Calculated properties

1. Ca-doped Al$_{0.75}$Sc$_{0.25}$N in the planar-constrained layered hexagonal phase (12.5% cation substitution, compensating vacancies at 4.17% of N sites), zero stress, one Al$_{30}$Sc$_{12}$Ca$_6$N$_{46}$ special quasirandom structure (SQS): r2SCAN (remark: not checked against measurements; an electronic state is unsure) lattice parameter a 3.493 angstrom, lattice constant c 4.330 angstrom
2. wurtzite-structure AlN containing 16.7 at.% calcium and 8.33 at.% vanadium relative to total cations, zero stress, one Al$_{36}$Ca$_8$V$_4$N$_{48}$ special quasirandom structure (SQS): PBEsol (remark: not checked against measurements) lattice parameter a 3.225 angstrom, lattice constant c 5.093 angstrom
3. wurtzite Al0.75Sc0.25N with Ga on 16.7% of the cation sites, (0001) film at +2% biaxial strain, one quasi-random Al28Sc12Ga8N48 cell: r2SCAN+rVV10 (remark: not checked against measurements) lattice parameter a 3.292 angstrom, lattice constant c 4.948 angstrom
4. wurtzite Ga0.75Sc0.25N with Y on 16.7% of the cation sites, stress-free, one quasi-random Ga28Sc12Y8N48 cell: HSE06 (remark: not checked against measurements) lattice parameter a 3.395 angstrom, lattice constant c 5.213 angstrom
5. BaHg2Tl2 (P42/mnm): r2SCAN lattice parameter a 10.865 angstrom, lattice parameter c 5.164 angstrom; vs observed: a = 10.606, c = 5.159 Å (293 K, diffraction)
6. polar orthorhombic (Pca21) Hf0.5Zr0.5O2 with Gd on 18.8% of the cation sites and compensating vacancies on 4.69% of the O sites, stress-free, one quasi-random Hf13Zr13Gd6O61 cell: PBEsol (remark: not checked against measurements; the polar phase is strongly distorted; a more distorted form of the stress-free polar phase is lower) lattice parameter a 5.243 angstrom, cell parameter b 5.132 angstrom, lattice constant c 5.142 angstrom
7. zinc(II) oxide (ZnO) (P6$_3$mc), hexagonal wurtzite: RPBE lattice parameter a 3.320 angstrom, lattice parameter c 5.356 angstrom
8. Ga-doped zinc-blende Al$_{0.83}$Sc$_{0.17}$N (8.33% of cations replaced), zero stress, one Al$_{36}$Sc$_8$Ga$_4$N$_{48}$ special quasirandom structure (SQS): PBEsol lattice parameter a 4.465 angstrom
9. LiAu$_3$Sn$_4$ (P6$_3$mc): r2SCAN lattice parameter a 4.520 angstrom, lattice parameter c 20.722 angstrom; vs observed: a = 4.483, c = 20.557 Å (diffraction)
10. L21 Pd$_2$ZrAl: RPBE (remark: the lattice has imaginary phonons at 295 K in one or more functionals) lattice parameter a 6.5064 angstrom; vs observed: a = 6.406 Å (polycrystal, powder XRD)
11. zinc blende AlN with Lu on 33.3% of the cation sites, stress-free, one quasi-random Al32Lu16N48 cell: r2SCAN (remark: not checked against measurements) lattice parameter a 4.613 angstrom
12. scandium-doped AlN, rocksalt phase, doping level 66.7% of cation sites, zero stress, one Sc$_{32}$Al$_{16}$N$_{48}$ special quasirandom structure (SQS): PBEsol lattice parameter a 4.349 angstrom